Computed values

BaAgB3S6 [Cc] was studied in r2SCAN, where its ε_∞ equals 4.55, its ionic permittivity equals 2.70, its index of refraction equals 2.13, its birefringence magnitude equals 0.431, its R (below E_g) equals 0.131 and its electronic polarisability equals 32.5 Å³ per formula unit.
InGaO3 II was studied in r2SCAN, where its r.m.s. amplitude of thermal vibration of In along the c-axis at T = 298 K equals 0.084 Å, its 298 K rms displacement ⟨u_⊥c²⟩^(1/2) of indium atoms equals 0.057 Å, its r.m.s. amplitude of thermal vibration of Ga along the c-axis at T = 298 K equals 0.060 Å, its 298 K rms displacement ⟨u_⊥c²⟩^(1/2) of gallium atoms equals 0.059 Å, its r.m.s. amplitude of thermal vibration of O along the c-axis at T = 298 K equals 0.074 Å and its 298 K rms displacement ⟨u_⊥c²⟩^(1/2) of oxygen atoms equals 0.071 Å.
Within r2SCAN, antifluorite Mg2C is found to have a strongest IR peak position of 415 1/cm, a highest infrared intensity among the vibrational modes of 3009 km/mol, a summed IR intensity ΣI_IR of 3009 km/mol and a maximum polar-mode LO frequency ω_LO of 580 1/cm.
Ca6TiO8 [Fm-3m] (temp. 300 K) was studied in r2SCAN, where its κ_L equals 8.0 W/m·K, its lattice thermal conductivity κ_l in the absence of isotopic disorder equals 8.0 W/m·K, its phonon thermal conductivity for a grain size of 100 nm equals 5.0 W/m·K, its thermal diffusivity α (lattice only) equals 3.3 mm²/s, its isochoric heat capacity Cv equals 2.42 MJ/(m³ K) and its anharmonic phonon linewidth as a percentage of phonon frequency (weighted by heat capacity) equals 2.1.
Ag2MnAsS4 [I-4] was studied in r2SCAN (remark: has imaginary modes; without LO-TO splitting), where its highest phonon wavenumber at q = 0 (without LO–TO splitting) equals 297 1/cm.
K3LuSb2 [Ibam] was studied in r2SCAN+rVV10, where its vibrational free energy F_vib at T = 50 K equals 16 meV atom⁻¹, its vibrational free energy F_vib at T = 100 K equals 7 meV atom⁻¹, its vibrational free energy F_vib at T = 200 K equals -25 meV atom⁻¹, its vibrational free energy F_vib at T = 298 K equals -69 meV atom⁻¹, its vibrational free energy F_vib at T = 600 K equals -248 meV atom⁻¹ and its vibrational free energy F_vib at T = 1000 K equals -545 meV atom⁻¹.
Within r2SCAN+rVV10, CrTeSe4 [P2/m] (temp. 600 K) (remark: metallic, and in good metals electrons carry most of the heat; the lattice part leaves out scattering by electrons, so may be too high) is found to have an a-axis phonon thermal conductivity κ_ph of 0.76 W/m·K, a κ_L along b of 6.3 W/m·K and a lattice part of the thermal conductivity along c of 4.9 W/m·K.
MgAuO2 [Cmmm] (temp. 300 K) was studied in r2SCAN, where its a-axis phonon thermal conductivity κ_ph equals 13 W/m·K, its κ_L along b equals 14 W/m·K and its lattice part of the thermal conductivity along c equals 19 W/m·K.
Within r2SCAN, Ca3Ga4O9 [Cmm2] is found to have a volume per atom of 13.3 Å^3/atom. In the lab, Ca3Ga4O9 (Cmm2) shows a volume of 13.39 Å³/atom (diffraction).
Holes in In2GaAs3 [I-4m2] was studied in HSE06 with spin–orbit coupling, where its maximum power factor divided by relaxation time at room temperature equals 7.4 ×10¹⁰ W/(m K² s), its maximum power factor divided by relaxation time at 600 K equals 25 ×10¹⁰ W/(m K² s) and its maximum power factor divided by relaxation time at 900 K equals 47 ×10¹⁰ W/(m K² s).
Within r2SCAN+rVV10 and r2SCAN, ordered Mg0.5Zn0.5Se [Pmn21] is found to have an elastic stiffness C11 of 89.1 GPa, an elastic stiffness C12 of 46.2 GPa, an elastic stiffness C13 of 37.2 GPa, an elastic stiffness C22 of 90.7 GPa, an elastic stiffness C23 of 40.5 GPa and an elastic stiffness C33 of 97.9 GPa.
Sc4In2O9 [P-3c1] was studied in r2SCAN, where its mean phonon frequency ⟨ω⟩ for Sc atoms equals 284 1/cm, its mean phonon frequency ⟨ω⟩ for In atoms equals 172 1/cm and its mean phonon frequency ⟨ω⟩ for O atoms equals 422 1/cm.
Within r2SCAN with spin–orbit coupling, holes in BaGe7P12 [R-3] (remark: The undoped crystal's own electrons and holes change the coefficient by 10 μV/K or more up to 10¹⁸ per cm³ at 900 K, and the second set's often at heavier doping and lower temperature too. Those values hang on the gap, and on giving electrons and holes the same relaxation time. r2SCAN usually makes a gap too narrow. HSE06 gives these bands a gap of 1.62 eV) is found to have a Seebeck coefficient at room temperature and a carrier concentration of 1e+18 cm⁻³ of 511 μV K⁻¹, a Seebeck coefficient at room temperature and a carrier concentration of 1e+19 cm⁻³ of 316 μV K⁻¹, a Seebeck coefficient at room temperature and a carrier concentration of 1e+20 cm⁻³ of 144 μV K⁻¹ and a Seebeck coefficient at room temperature and a carrier concentration of 1e+21 cm⁻³ of 63 μV K⁻¹.
Within r2SCAN, Sr3VN3 [Cmcm] is found to have a vibrational free energy F_vib at T = 50 K of 50 meV atom⁻¹, a vibrational free energy F_vib at T = 100 K of 48 meV atom⁻¹, a vibrational free energy F_vib at T = 200 K of 33 meV atom⁻¹, a vibrational free energy F_vib at T = 298 K of 10 meV atom⁻¹, a vibrational free energy F_vib at T = 600 K of -100 meV atom⁻¹ and a vibrational free energy F_vib at T = 1000 K of -304 meV atom⁻¹.
RuSbS [P21/c] was studied in r2SCAN, where its static relative permittivity equals 26.8.
Within r2SCAN+rVV10 and r2SCAN, AgMg2AlSe4 [I-42m] is found to have an elastic stiffness C11 of 71.4 GPa, an elastic stiffness C12 of 49.2 GPa, an elastic stiffness C13 of 48.9 GPa, an elastic stiffness C33 of 65.0 GPa, an elastic stiffness C44 of 24.3 GPa and an elastic stiffness C66 of 25.3 GPa.